{"compound": "alpha-LiAlO2", "space_group": "R-3m", "method": "DFT (PBEsol)", "average volume per atom [Å^3/atom]": 8.1, "experimental value": "LiAlO2 (P41212): volume 10.52 Å³/atom (diffraction)"}
{"compound": "rhombohedral InNaO₂", "space_group": "R3̄m", "system": "(0001)-plane biaxial strain: +2.4%", "method": "DFT (PBEsol)", "average volume per atom [Å^3/atom]": 12.8}
{"compound": "orthorhombic Li₂SO₄", "space_group": "Cmcm", "method": "DFT (PBEsol)", "average volume per atom [Å^3/atom]": 9.7, "experimental value": "Li2SO4 (P21/c): volume 11.70 Å³/atom (diffraction)"}
{"compound": "rhombohedral B₆O", "space_group": "R3̄m", "method": "DFT-LDA", "average volume per atom [Å^3/atom]": 7.1, "experimental value": "volume 7.34 Å³/atom (diffraction)"}
{"compound": "cubic MnO₂", "space_group": "Fm3̄m", "method": "PET-OMat-S (machine-learned potential)", "average volume per atom [Å^3/atom]": 9.7, "experimental value": "MnO2 (P42/mnm): volume 9.25 Å³/atom (diffraction)"}
{"compound": "hexagonal Zn₃LuPAs₂", "space_group": "P6̄m2", "system": "+0.5% strain applied along the [0001] axis", "method": "PBEsol+U", "average volume per atom [Å^3/atom]": 24.3}
{"compound": "monoclinic ordered In₀.₇₅Al₀.₂₅P₀.₇₅As₀.₂₅", "space_group": "Cm", "method": "DFT (PBEsol)", "average volume per atom [Å^3/atom]": 24.7}
{"compound": "cubic RuMoSi", "space_group": "F4̄3m", "method": "MACE-MPA-0 (machine-learned potential)", "average volume per atom [Å^3/atom]": 16.6}
{"compound": "wurtzite ZnTe", "space_group": "P63mc", "method": "PET-OMAD-S (machine-learned potential)", "average volume per atom [Å^3/atom]": 28.0, "experimental value": "volume 27.59 Å³/atom (diffraction)"}
{"compound": "NbNO", "space_group": "I41md", "system": "-1% uniaxial strain along [110]", "method": "DFT (PBEsol)", "average volume per atom [Å^3/atom]": 13.0, "experimental value": "unstrained NbNO (P21/c): volume 10.65 Å³/atom (diffraction)"}
{"compound": "rhombohedral Al₂MgAs₂", "space_group": "R3̄m", "method": "PET-MAD-S 1.6 (machine-learned potential)", "average volume per atom [Å^3/atom]": 21.5}
{"compound": "NbSSe", "space_group": "P-6m2", "method": "PBE+D3(BJ)", "average volume per atom [Å^3/atom]": 19.3}
{"compound": "tetragonal Sn₂Ni₂CuAg₃", "space_group": "P4̄m2", "system": "(001)-plane biaxial strain: -0.8%", "method": "SevenNet-0 (machine-learned potential)", "average volume per atom [Å^3/atom]": 16.1}
{"compound": "cubic Ge", "space_group": "Ia3̄", "method": "PET-MAD-S 1.6 (machine-learned potential)", "average volume per atom [Å^3/atom]": 21.2, "experimental value": "Ge (Fd-3m): volume 22.64 Å³/atom (298 K, diffraction)"}
{"compound": "Cd4HfSnO8", "space_group": "P2/m", "system": "+0.5% biaxial strain in the (010) plane", "method": "DFT (PBE)", "average volume per atom [Å^3/atom]": 13.5}
{"compound": "α-Ga₂O₃", "space_group": "R3̄c", "system": "+2.4% strain applied along the [0001] axis", "method": "DFT (PBE)", "average volume per atom [Å^3/atom]": 10.2, "experimental value": "unstrained Ga2O3 (C2/m): volume 10.44 Å³/atom (273 K, diffraction)"}
{"compound": "2H-AlP", "method": "GFN1-xTB (tight binding)", "average volume per atom [Å^3/atom]": 21.5}
{"compound": "alpha-quartz SiO₂", "space_group": "P3₂21", "system": "(0001)-plane biaxial strain: +2%", "method": "WC", "average volume per atom [Å^3/atom]": 13.5, "experimental value": "unstrained SiO2 (P3221): volume 12.57 Å³/atom (diffraction)"}
{"compound": "Hg2SSe", "space_group": "R-3m", "method": "WC", "average volume per atom [Å^3/atom]": 21.6}
{"compound": "hexagonal Zn₃K₂N₂Te", "space_group": "P6/mmm", "method": "MACE-MPA-0 (machine-learned potential)", "average volume per atom [Å^3/atom]": 26.3}
{"compound": "orthorhombic CuAsF₄", "space_group": "Cmmm", "system": "P = 8 GPa", "method": "DFT (PBEsol)", "average volume per atom [Å^3/atom]": 12.2}
{"compound": "tetragonal ordered Hf₀.₅Zr₀.₂₅Ti₀.₂₅O₂", "space_group": "I4̄", "method": "DFT (PBEsol)", "average volume per atom [Å^3/atom]": 10.8}
{"compound": "orthorhombic NbTaO₅", "space_group": "Pmn2₁", "system": "(001)-plane biaxial strain: +2.4%", "method": "DFT (PBE)", "average volume per atom [Å^3/atom]": 14.6}
{"compound": "orthorhombic WV₂TaSi₄", "space_group": "Pmmm", "system": "P = 4 GPa", "method": "PET-OMat-S (machine-learned potential)", "average volume per atom [Å^3/atom]": 13.8}
{"compound": "hexagonal MoP", "system": "P = 2.5 GPa", "method": "DFT (PBE)", "average volume per atom [Å^3/atom]": 14.3, "experimental value": "MoP (P-6m2) at ambient pressure: volume 14.35 Å³/atom (diffraction)"}
{"compound": "tetragonal Nb₂CN", "space_group": "P4/mmm", "method": "DFT (PBE)", "average volume per atom [Å^3/atom]": 11.0}
{"compound": "rhombohedral FeBi₂ScO₆", "space_group": "R3", "system": "(0001)-plane biaxial strain: +1.2%", "method": "DFT (PBEsol)", "average volume per atom [Å^3/atom]": 13.1}
{"compound": "skutterudite Os₄LaSb₁₂", "system": "P = 8 GPa", "method": "r2SCAN meta-GGA", "average volume per atom [Å^3/atom]": 22.7}
{"compound": "orthorhombic ordered Ga₀.₅Al₀.₅As₀.₅Sb₀.₅", "space_group": "Pmm2", "method": "DFT (PBEsol)", "average volume per atom [Å^3/atom]": 25.8}
{"compound": "orthorhombic VTa₃Se₁₀", "space_group": "Amm2", "system": "P = 0.5 GPa", "method": "DFT (PBEsol)", "average volume per atom [Å^3/atom]": 30.7}
{"compound": "tetragonal AlLaGe", "space_group": "I4₁md", "method": "DFT (PBE)", "average volume per atom [Å^3/atom]": 23.7, "experimental value": "volume 23.23 Å³/atom (diffraction)"}
{"compound": "Hg3S2Te", "space_group": "C2", "system": "+3.6% biaxial strain in the (100) plane", "method": "PBE+D3(BJ)", "average volume per atom [Å^3/atom]": 27.2}